Simulation summary

Compound & Symmetry & System & Theory & Result & experiment \\
\hline
NbWS₂Se₂ & Pm, no. 6 & -1.5% uniaxial strain parallel to [010] & PBE+D3(BJ) & lattice parameter a 5.696 angstrom; unit-cell edge length b 3.231 angstrom; unit-cell edge length c 12.43 angstrom; density ρ 7.242 g/cm^3; average nearest-neighbor distance 2.470 angstrom; min. S–1NN distance 2.419 angstrom & - \\
ilmenite-type ZnSnO3 & R-3 & +3% biaxial strain in the (0001) plane & PBEsol & lattice parameter a 5.475 angstrom; unit-cell edge length c 13.67 angstrom; density ρ 6.518 g/cm^3; average nearest-neighbor distance 2.058 angstrom; min. Zn–1NN distance 2.053 angstrom; longest Zn–X distance (X = first-shell neighbor) 2.344 angstrom & unstrained ZnSnO3 (ilmenite, R-3): a = 5.284, c = 14.091 Å (powder X-ray diffraction) \\
Cs₂ZnBr₄ & Pnma, no. 62 & - & r2SCAN & lattice parameter a 10.30 angstrom; unit-cell edge length b 7.745 angstrom; unit-cell edge length c 13.54 angstrom; density ρ 4.001 g/cm^3; average nearest-neighbor distance 2.777 angstrom; min. Zn–1NN distance 2.403 angstrom & a = 10.196, b = 7.77, c = 13.517 Å (diffraction, on the paper's own axes) \\
Sc2Ge2Te5 & P-3m1 & - & rev-vdW-DF2 & lattice parameter a 4.169 angstrom; unit-cell edge length c 17.06 angstrom; density ρ 5.645 g/cm^3; average nearest-neighbor distance 2.916 angstrom; min. Te–1NN distance 2.843 angstrom; longest Te–X distance (X = first-shell neighbor) 3.065 angstrom & - \\
BaAl₂PbO₆ & P4/mmm, no. 123 & - & PBE & lattice parameter a 3.901 angstrom; unit-cell edge length c 7.611 angstrom; density ρ 7.088 g/cm^3; average nearest-neighbor distance 2.074 angstrom & - \\
Ti₂N₂ClBr & Pmm2, no. 25 & biaxially strained by +0.75% in the (001) plane & PBE+D3(BJ) & lattice parameter a 3.323 angstrom; unit-cell edge length b 3.958 angstrom; unit-cell edge length c 7.957 angstrom; density ρ 3.794 g/cm^3; average nearest-neighbor distance 2.178 angstrom; min. N–1NN distance 2.003 angstrom & - \\
In₂Ga₃PAs₄ & R3m, no. 160 & - & PBEsol & lattice parameter a 4.095 angstrom; unit-cell edge length c 50.24 angstrom; density ρ 5.253 g/cm^3; average nearest-neighbor distance 2.458 angstrom; min. Ga–1NN distance 2.353 angstrom; longest Ga–X distance (X = first-shell neighbor) 2.490 angstrom & - \\
beta-FeP₄ & C2/c, no. 15 & biaxially strained by -4.5% in the (001) plane & PBEsol & lattice parameter a 4.788 angstrom; unit-cell edge length b 9.844 angstrom; unit-cell edge length c 11.16 angstrom; density ρ 4.540 g/cm^3; average nearest-neighbor distance 2.105 angstrom; min. Fe–1NN distance 2.082 angstrom & FeP4 (C2/c): a = 5.054, b = 10.407, c = 11.069 Å (crystal structure determination, on the paper's own axes); unstrained FeP4 (monoclinic, P21/c): density = 4.133 g/cm³ \\
Sr₂Pb₂O₃S & Fmm2, no. 42 & biaxially strained by -0.8% in the (001) plane & rev-vdW-DF2 & lattice parameter a 7.626 angstrom; unit-cell edge length b 10.42 angstrom; unit-cell edge length c 8.500 angstrom; density ρ 6.587 g/cm^3; average nearest-neighbor distance 2.451 angstrom; min. S–1NN distance 2.839 angstrom & - \\
NaZnHCl₂ & Pmmm, no. 47 & at 20 gigapascals & PBE & lattice parameter a 3.172 angstrom; unit-cell edge length b 3.215 angstrom; unit-cell edge length c 6.557 angstrom; density ρ 3.980 g/cm^3; average nearest-neighbor distance 2.140 angstrom; min. Zn–1NN distance 1.586 angstrom & - \\
Sb₂B₃N₅ & R3m, no. 160 & -2% uniaxial strain parallel to [0001] & PBEsol & lattice parameter a 2.841 angstrom; unit-cell edge length c 39.81 angstrom; density ρ 6.192 g/cm^3; average nearest-neighbor distance 1.715 angstrom; min. B–1NN distance 1.487 angstrom; longest B–X distance (X = first-shell neighbor) 1.715 angstrom & - \\
zinc-blende BeSe & F-43m, no. 216 & - & PBEsol & lattice parameter a 5.135 angstrom; density ρ 4.317 g/cm^3; average nearest-neighbor distance 2.223 angstrom & a = 5.139 Å (sphalerite, 298 K), density = 4.315 g/cm³ (sphalerite) \\
Sc₂MgO₄ & R3m, no. 160 & at 10 gigapascals & PBEsol & lattice parameter a 3.335 angstrom; unit-cell edge length c 24.79 angstrom; density ρ 3.718 g/cm^3; average nearest-neighbor distance 1.973 angstrom; min. O–1NN distance 1.934 angstrom; longest O–X distance (X = first-shell neighbor) 2.181 angstrom & - \\
Pb₄SSe₃ & P4/mmm, no. 123 & - & PBEsol & lattice parameter a 4.278 angstrom; unit-cell edge length c 12.14 angstrom; density ρ 8.207 g/cm^3; average nearest-neighbor distance 3.004 angstrom & - \\
LaLuAl2O6 & Pmma & -1.2% biaxial strain in the (010) plane & PBE & lattice parameter a 7.431 angstrom; unit-cell edge length b 5.348 angstrom; unit-cell edge length c 5.267 angstrom; density ρ 7.359 g/cm^3; average nearest-neighbor distance 1.974 angstrom; min. Lu–1NN distance 2.218 angstrom & - \\
Mn₃Fe₉O₁₆ & Pmm2, no. 25 & - & PBE+U & lattice parameter a 6.104 angstrom; unit-cell edge length b 6.109 angstrom; unit-cell edge length c 8.642 angstrom & - \\
Na₃FeAl₉Si₅ & P-62m, no. 189 & - & PBE & lattice parameter a 6.714 angstrom; unit-cell edge length c 8.111 angstrom & - \\
GeSi₄C₄Sn & R3m, no. 160 & - & PBE & lattice parameter a 3.296 angstrom; unit-cell edge length c 42.52 angstrom; density ρ 4.379 g/cm^3; average nearest-neighbor distance 1.968 angstrom; min. Si–1NN distance 1.848 angstrom; longest Si–X distance (X = first-shell neighbor) 1.993 angstrom & - \\
SnSi₅Ge₆ & P3m1, no. 156 & biaxially strained by -3% in the (0001) plane & PBEsol & lattice parameter a 3.843 angstrom; unit-cell edge length c 19.99 angstrom; density ρ 4.512 g/cm^3; average nearest-neighbor distance 2.383 angstrom; min. Sn–1NN distance 2.533 angstrom; longest Sn–X distance (X = first-shell neighbor) 2.628 angstrom & - \\
HfZrCN & P4/mmm, no. 123 & at 4.5 gigapascals & PBEsol & lattice parameter a 3.226 angstrom; unit-cell edge length c 4.553 angstrom; density ρ 10.36 g/cm^3; average nearest-neighbor distance 2.276 angstrom; min. Hf–1NN distance 2.276 angstrom; longest Hf–X distance (X = first-shell neighbor) 2.281 angstrom & - \\
Ca₅Ni₁₇Ge₈ & Amm2, no. 38 & - & PBE & lattice parameter a 4.029 angstrom; unit-cell edge length b 25.23 angstrom; unit-cell edge length c 8.949 angstrom & a = 4.026, b = 25.226, c = 8.986 Å (diffraction, on the paper's own axes) \\
SnSi₇C₈ & P3m1, no. 156 & - & r2SCAN & lattice parameter a 3.137 angstrom; unit-cell edge length c 20.64 angstrom; density ρ 3.882 g/cm^3; average nearest-neighbor distance 1.895 angstrom; min. C–1NN distance 1.845 angstrom; longest C–X distance (X = first-shell neighbor) 2.041 angstrom & - \\
PtZnSeTe & P4/mmm & +1.2% uniaxial strain along [110] & r2SCAN & lattice parameter a 3.882 angstrom; unit-cell edge length c 5.437 angstrom; density ρ 9.467 g/cm^3; average nearest-neighbor distance 2.719 angstrom; min. Zn–1NN distance 2.719 angstrom; longest Zn–X distance (X = first-shell neighbor) 2.766 angstrom & - \\
Mg₆AlSn & P-6m2, no. 187 & biaxially strained by +1.5% in the (11-20) plane & PBE & lattice parameter a 6.320 angstrom; unit-cell edge length c 5.233 angstrom; density ρ 2.710 g/cm^3; average nearest-neighbor distance 3.081 angstrom; min. Mg–1NN distance 3.052 angstrom; longest Mg–X distance (X = first-shell neighbor) 3.225 angstrom & - \\